EAM (force field) run on L11 PtCu (space group R-3m) (remark: without LO-TO splitting) finished: top zone-centre optical mode = 243 cm⁻¹
PBEsol run on RuIr (space group P4/mmm) finished: basal-plane ρλ = 3.866 10⁻¹⁶ Ω m², ρλ along the c-axis = 4.091 10⁻¹⁶ Ω m²
PBEsol run on c-boron arsenide, P = 12 GPa finished: CBM effective mass = 0.28 m_0
LDA run on ZnSiN2 (zinc silicon nitride) (space group P3m1) finished: harmonic average of the effective mass of holes over crystal directions = 0.684 m_0
PBEsol run on GaB2N2P (space group I-4m2), +1.2% (001) biaxial strain finished: elastic modulus C13 = 128.6 GPa, elastic modulus C33 = 388.9 GPa, elastic modulus C44 = 188.1 GPa, E(ε) − E(0) = 3.269 meV/atom, average in-plane stress (tensile positive) = 4.575 GPa, ν_VRH = 0.187
PET-OMat-S (machine-learned potential) run on TiSiC2 (space group R3m) finished: volume per atom = 11.9 Å³/atom
PBEsol run on Pt2Ga3 (space group P-3m1) finished: electronic density of states near the Fermi level (within about 0.2 eV) = 0.227 states/eV per atom, Hill shear modulus = 44.85 GPa, Young's modulus E in the Hill approximation = 122.6 GPa, elastic modulus C11 = 199.8 GPa, elastic modulus C12 = 118.2 GPa, elastic modulus C13 = 128.3 GPa
LAK run on MoTaW2 (space group P4/mmm) finished: calculated band gap = 0.00 eV
r²SCAN0 run on 2H-tin disulfide, +0.5% (0001) biaxial strain finished: calculated lowest direct bandgap = 3.418 eV; vs experiment: unstrained SnS2 (CdI2 type, P-3m1): smallest direct gap 2.88 eV (single crystal, forbidden direct transitions, optical absorption)
revPBE run on rock-salt sodium fluoride, P = 3 GPa finished: volume per atom = 12.8 Å³/atom; vs experiment: NaF (Fm-3m) at ambient pressure: volume 12.44 Å³/atom (303 K, diffraction)
optB88-vdW run on Cs2AgYCl6 (space group Fm-3m), on the lattice of Cs2AgSbCl6 finished: calculated band gap = 3.79 eV
PBEsol run on CuAu-ordered InGaP2 (space group P-4m2) finished: calculated band gap = 0.89 eV; vs experiment: InGaP2 (phase not stated): band gap 1.83 eV (p-type layer in tandem cell)
GW (G0W0 from PBE) run on β-cristobalite silica (space group I-42d), +3% (001) biaxial strain finished: calculated lowest direct bandgap = 8.841 eV; vs experiment: unstrained SiO2 (P42/mnm): optical gap 8.75 eV (single crystal, 290 K, optical absorption threshold)
PBEsol run on ScB2C2 (space group P4/mbm), on the lattice of YB2C2 finished: electronic density of states near the Fermi level (within about 0.2 eV) = 0.223 states/eV per atom
rSCAN run on hcp magnesium (space group P63/mmc) finished: volume per atom = 22.6 Å³/atom; vs experiment: volume 23.24 Å³/atom (diffraction)
PBEsol run on Ta2RuAg (space group I4/mmm) finished: E_form = 0.07 eV/atom
PBEsol run on O3-NaRhO2 (space group R-3m), +3% biaxial strain in the (11-20) plane, other dimensions held finished: mean NN distance = 2.168 Å, minimum first-shell coordination distance d_min of Rh = 2.078 Å, d_max from Rh to its first coordination shell = 2.094 Å
r2SCAN run on HfRuNiSi2 (space group I-4m2) finished: elastic modulus C33 = 356.9 GPa, elastic modulus C44 = 97.33 GPa, orientationally averaged unscreened plasma frequency = 4.711 eV, in-plane Drude plasma frequency = 4.033 eV, c-axis Drude plasma frequency = 5.835 eV, orientationally averaged ρλ figure of merit = 12.78 10⁻¹⁶ Ω m²
rev-vdW-DF2 run on AlBN2 (space group Pm), +3.6% shear strain between [010] and [100] finished: bulk modulus K = 137 GPa
r²SCAN+D3(BJ) run on cubic zinc sulfide, under biaxial strain of +2.4% in the (001) plane, other dimensions fixed finished: harmonic average of the effective mass of holes over crystal directions = 0.396 m_0, E(ε) − E(0) = 11.52 meV/atom, average in-plane stress (tensile positive) = 3.790 GPa; vs experiment: unstrained ZnS (zincblende, F-43m): hole mass 0.59 m_e (300 K)
PET-OMAD-S (machine-learned potential) run on β1-Cu3Al (space group Fm-3m) finished: volume per atom = 12.0 Å³/atom
PBEsol run on zinc-blende boron phosphide, +1.2% (001) biaxial strain finished: CBM effective mass = 0.31 m_0; vs experiment: unstrained BP (zincblende, F-43m): electron mass 0.67 m_e (300 K)
PET-OMAD-S+D3(BJ) (machine-learned potential) run on cuprite cuprous oxide, -0.5% (001) biaxial strain finished: volume per atom = 12.2 Å³/atom; vs experiment: unstrained Cu2O (Pn-3m): volume 12.97 Å³/atom (diffraction)
SevenNet-l3i5 (machine-learned potential) run on CaGaC (space group P4/nmm) (remark: doubtful: the cell is unstable against strain in DFT) finished: bulk modulus K = 60 GPa